Computed values

DFT-r2SCAN predicts that Ti2Ag3 (I4/mmm) (at 5 GPa) has a lattice parameter along the a axis of 3.356 Å, a lattice parameter c of 14.67 Å, a ρ_calc of 8.428 g/cm^3, an average nearest-neighbour interatomic distance of 2.789 Å, a min. Ag–1NN distance of 2.789 Å and a maximum distance from Ag to its first-shell neighbors of 2.938 Å.

DFT-r2SCAN gives Ru7Pt (Fmm2) (+2% uniaxial strain along [010]) a lattice parameter along the a axis of 5.410 Å, a lattice parameter b of 8.770 Å, a lattice parameter c of 9.374 Å, a ρ_calc of 13.48 g/cm^3, an average nearest-neighbour interatomic distance of 2.674 Å and a min. Ru–1NN distance of 2.666 Å.

DFT-PBEsol gives CrGaB2O6 (R-3) a lattice parameter along the a axis of 4.582 Å, a lattice parameter c of 14.17 Å, a ρ_calc of 4.628 g/cm^3, an average nearest-neighbour interatomic distance of 1.504 Å, a min. Cr–1NN distance of 1.989 Å and a maximum distance from Cr to its first-shell neighbors of 1.989 Å.

DFT-r2SCAN gives RuAl2 (I4/mmm, tetragonal) a lattice parameter along the a axis of 3.121 Å, a lattice parameter c of 8.439 Å, a ρ_calc of 6.262 g/cm^3, an average nearest-neighbour interatomic distance of 2.584 Å, a min. Al–1NN distance of 2.584 Å and a maximum distance from Al to its first-shell neighbors of 3.121 Å. In the lab, RuAl2 (Fddd) shows a density of 6.206 g/cm³ (X-ray).

DFT-r2SCAN gives HfZr2NiSi4 (Pm) (-1.5% biaxial strain in the (010) plane) a lattice parameter along the a axis of 5.012 Å, a lattice parameter b of 3.795 Å, a lattice parameter c of 6.965 Å, a ρ_calc of 6.759 g/cm^3, an average nearest-neighbour interatomic distance of 2.474 Å and a min. Si–1NN distance of 2.265 Å.

DFT-r2SCAN predicts that Li2MgNi3H9 (P-3m1) has a lattice parameter along the a axis of 4.594 Å, a lattice parameter c of 5.614 Å, a ρ_calc of 3.615 g/cm^3, an average nearest-neighbour interatomic distance of 1.744 Å, a min. Li–1NN distance of 2.213 Å and a maximum distance from Li to its first-shell neighbors of 2.373 Å.

DFT-r2SCAN predicts that TiNb11 (Immm, orthorhombic) (at 2 GPa) has a lattice parameter along the a axis of 4.638 Å, a lattice parameter b of 9.314 Å, a lattice parameter c of 9.832 Å, a ρ_calc of 8.365 g/cm^3, an average nearest-neighbour interatomic distance of 2.821 Å and a min. Ti–1NN distance of 2.852 Å.

DFT-PBEsol gives MnPd10 (C2/m, monoclinic) a lattice parameter along the a axis of 13.94 Å, a lattice parameter b of 3.865 Å, a lattice parameter c of 6.113 Å, a ρ_calc of 11.70 g/cm^3, an average nearest-neighbour interatomic distance of 2.705 Å and an interaxial angle β in the conventional cell of 105.3 deg.

DFT-r2SCAN gives Ge2SnSiO8 (Pmmm, orthorhombic) (+1% uniaxial strain along [001]) a lattice parameter along the a axis of 2.908 Å, a lattice parameter b of 6.256 Å, a lattice parameter c of 6.424 Å, a ρ_calc of 5.968 g/cm^3, an average nearest-neighbour interatomic distance of 1.859 Å and a min. O–1NN distance of 1.754 Å.

DFT-r2SCAN predicts that PtAgF6 (R-3, rhombohedral) (at 12 GPa) has a lattice parameter along the a axis of 4.846 Å, a lattice parameter c of 13.52 Å, a ρ_calc of 7.553 g/cm^3, an average nearest-neighbour interatomic distance of 1.951 Å, a min. Ag–1NN distance of 2.188 Å and a maximum distance from Ag to its first-shell neighbors of 2.188 Å.

DFT-HSE06 predicts that copper metavanadate (P-1, triclinic) (-2.4% biaxial strain in the (001) plane) has a lattice parameter along the a axis of 3.510 Å, a lattice parameter b of 4.935 Å, a lattice parameter c of 6.897 Å, a ρ_calc of 3.800 g/cm^3, an average nearest-neighbour interatomic distance of 1.713 Å and a min. V–1NN distance of 1.626 Å. In the lab, CuV2O6 (P-1) shows a = 3.543 Å (diffraction, on the paper's own axes).

DFT-r2SCAN predicts that PbRu2S6 (P-31m) (at 4 GPa) has a lattice parameter along the a axis of 6.500 Å, a lattice parameter c of 4.456 Å, a ρ_calc of 6.127 g/cm^3, an average nearest-neighbour interatomic distance of 2.392 Å, a min. Ru–1NN distance of 2.351 Å and a maximum distance from Ru to its first-shell neighbors of 2.351 Å.

DFT-r2SCAN gives In2Al5As4Sb3 (R3m) (-0.75% uniaxial strain along [0001]) a lattice parameter along the a axis of 4.253 Å, a lattice parameter c of 72.50 Å, a ρ_calc of 4.517 g/cm^3, an average nearest-neighbour interatomic distance of 2.535 Å, a min. Sb–1NN distance of 2.628 Å and a maximum distance from Sb to its first-shell neighbors of 2.797 Å.

DFT-r2SCAN gives LuCoGa5 (P4/mmm, tetragonal) a lattice parameter along the a axis of 4.146 Å, a lattice parameter c of 6.668 Å, a ρ_calc of 8.439 g/cm^3 and an average nearest-neighbour interatomic distance of 2.573 Å. In the lab, it shows a = 4.184, c = 6.718 Å (HoCoGa5-type tetragonal, single crystal).

HSE06+D3 predicts that C16H11N3 (P-1, triclinic) (at 1 GPa) has a lattice parameter along the a axis of 8.325 Å, a lattice parameter b of 8.456 Å, a lattice parameter c of 8.725 Å, a ρ_calc of 1.494 g/cm^3, an average nearest-neighbour interatomic distance of 1.158 Å and a min. H–1NN distance of 1.077 Å.

DFT-r2SCAN gives Ga5Al2As5Sb2 (R3m, rhombohedral) a lattice parameter along the a axis of 4.112 Å, a lattice parameter c of 70.54 Å, a ρ_calc of 4.923 g/cm^3 and an average nearest-neighbour interatomic distance of 2.482 Å.

DFT-r2SCAN gives NbIrGa5 (P4/mmm, tetragonal) (at 10 GPa) a lattice parameter along the a axis of 4.110 Å, a lattice parameter c of 6.363 Å, a ρ_calc of 9.791 g/cm^3, an average nearest-neighbour interatomic distance of 2.548 Å, a min. Ga–1NN distance of 2.472 Å and a maximum distance from Ga to its first-shell neighbors of 2.906 Å.

DFT-r2SCAN gives K2Fe2AlGaH12 (C2, monoclinic) (+1.5% biaxial strain in the (001) plane) a lattice parameter along the a axis of 12.66 Å, a lattice parameter b of 7.552 Å, a lattice parameter c of 4.274 Å, a ρ_calc of 2.600 g/cm^3, an average nearest-neighbour interatomic distance of 1.707 Å and a min. Al–1NN distance of 1.792 Å.

DFT-r2SCAN gives GaAlN2 (Cm) (+1.5% biaxial strain in the (100) plane) a lattice parameter along the a axis of 11.52 Å, a lattice parameter b of 3.194 Å, a lattice parameter c of 5.527 Å, a ρ_calc of 4.642 g/cm^3, an average nearest-neighbour interatomic distance of 1.918 Å and a min. Al–1NN distance of 1.900 Å.

DFT-r2SCAN gives Y3PtCd2 (P-3m1, trigonal) a lattice parameter along the a axis of 5.120 Å, a lattice parameter c of 6.347 Å, a ρ_calc of 7.913 g/cm^3 and an average nearest-neighbour interatomic distance of 3.091 Å.

rev-vdW-DF2 gives vanadium diselenide (P-3m1, trigonal) (no spin) a lattice parameter along the a axis of 3.321 Å, a lattice parameter c of 6.150 Å, a ρ_calc of 5.904 g/cm^3 and an average nearest-neighbour interatomic distance of 2.481 Å. In the lab, VSe2 (1T trigonal, P-3m1) shows a = 3.355, c = 6.108 Å (powder x-ray diffraction).

DFT-r2SCAN predicts that Hf3Zr2N4 (C2/m, monoclinic) (-1.2% biaxial strain in the (001) plane) has a lattice parameter along the a axis of 10.46 Å, a lattice parameter b of 3.160 Å, a lattice parameter c of 7.963 Å, a ρ_calc of 11.12 g/cm^3, an average nearest-neighbour interatomic distance of 2.216 Å and a min. N–1NN distance of 2.196 Å.

DFT-PBEsol predicts that Na3LuCl6 (R-3, rhombohedral) has a lattice parameter along the a axis of 7.000 Å, a lattice parameter c of 18.12 Å, a ρ_calc of 2.958 g/cm^3 and an average nearest-neighbour interatomic distance of 2.628 Å.

r2SCAN+D3(BJ) gives Po3AsP (P2/c, monoclinic) (+2.25% biaxial strain in the (100) plane) a lattice parameter along the a axis of 9.971 Å, a lattice parameter b of 8.391 Å, a lattice parameter c of 7.243 Å, a ρ_calc of 8.038 g/cm^3, an average nearest-neighbour interatomic distance of 2.784 Å and a min. P–1NN distance of 2.702 Å.

DFT-r2SCAN predicts that V6CrRu (Cmmm, orthorhombic) (at 5 GPa) has a lattice parameter along the a axis of 5.880 Å, a lattice parameter b of 8.346 Å, a lattice parameter c of 4.127 Å, a ρ_calc of 7.523 g/cm^3, an average nearest-neighbour interatomic distance of 2.521 Å and a min. Ru–1NN distance of 2.552 Å.

DFT-r2SCAN predicts that Cr3Ir7 (C2/m) has a lattice parameter along the a axis of 13.78 Å, a lattice parameter b of 3.810 Å, a lattice parameter c of 5.371 Å, a ρ_calc of 18.09 g/cm^3, an average nearest-neighbour interatomic distance of 2.647 Å and an interaxial angle β in the conventional cell of 102.1 deg.

DFT-PBEsol predicts that Heusler NbCo2Al (Fm-3m) (at 2 GPa) has a lattice parameter along the a axis of 5.872 Å, a ρ_calc of 7.800 g/cm^3, an average nearest-neighbour interatomic distance of 2.543 Å, a min. Co–1NN distance of 2.543 Å, a maximum distance from Co to its first-shell neighbors of 2.543 Å and a ΔV/V0 of -0.929 %. In experiments on NbCo2Al (L2_1 (Heusler), Fm-3m) at ambient pressure, a = 5.946 Å.

DFT-r2SCAN predicts that FePt2Ni (P4/mmm, tetragonal) (-1.5% biaxial strain in the (001) plane) has a lattice parameter along the a axis of 3.797 Å, a lattice parameter c of 3.703 Å, a ρ_calc of 15.70 g/cm^3, an average nearest-neighbour interatomic distance of 2.652 Å, a min. Ni–1NN distance of 2.652 Å and a maximum distance from Ni to its first-shell neighbors of 2.685 Å. Experimentally, unstrained FePt2Ni (ferronickelplatinum, P4/mmm) has a = 3.871, c = 3.635 Å and a density of 15.39 g/cm³ (calculated from X-ray cell).

r2SCAN+D3(BJ) gives Hf4Te5S3 (Cm) a lattice parameter along the a axis of 13.25 Å, a lattice parameter b of 7.653 Å, a lattice parameter c of 6.680 Å, a ρ_calc of 7.109 g/cm^3, an average nearest-neighbour interatomic distance of 2.675 Å and an interaxial angle β in the conventional cell of 92.80 deg.

r2SCAN+D3(BJ) predicts that C10H4Br2N4S4 (P2_1/c, monoclinic) (at 3 GPa) has a lattice parameter along the a axis of 10.79 Å, a lattice parameter b of 6.125 Å, a lattice parameter c of 10.04 Å, a ρ_calc of 2.504 g/cm^3, an average nearest-neighbour interatomic distance of 1.344 Å and a min. H–1NN distance of 1.075 Å. Experimentally, C10H4Br2N4S4 (P21/c) has a = 11.234, b = 6.05, c = 11.38 Å (single crystal, 296 K, single-crystal X-ray diffraction, on the paper's own axes).

rVV10 gives C6H5ClN2O2 (Pc) a lattice parameter along the a axis of 11.08 Å, a lattice parameter b of 3.684 Å, a lattice parameter c of 16.81 Å, a ρ_calc of 1.686 g/cm^3, an average nearest-neighbour interatomic distance of 1.204 Å and an interaxial angle β in the conventional cell of 97.80 deg. In experiments on it, a = 11.272, b = 3.802, c = 17.016 Å (single crystal, 293 K, single-crystal diffraction, on the paper's own axes).

DFT-PBEsol gives lithium carbodiimide (I4/mmm, tetragonal) (+1% biaxial strain in the (001) plane) a lattice parameter along the a axis of 3.694 Å, a lattice parameter c of 8.638 Å, a ρ_calc of 1.518 g/cm^3, an average nearest-neighbour interatomic distance of 1.568 Å, a min. N–1NN distance of 1.236 Å and a maximum distance from N to its first-shell neighbors of 1.236 Å. Experimentally, unstrained Li2CN2 (tetragonal, I4/mmm) has a = 3.69, c = 8.67 Å and a density of 1.51 g/cm³.